Benchmark for Zr2AlSb3 (P-4m2)

### Lattice constant c
| source | value | notes |
|---|---|---|
| DFT (r2SCAN) | 8.786 Å | calculated |
| lab | 8.725 Å | 295 K, powder X-ray diffraction |

### Lattice constant a
| source | value | notes |
|---|---|---|
| DFT (r2SCAN) | 3.939 Å | calculated |
| lab | 3.916 Å | 295 K, powder X-ray diffraction |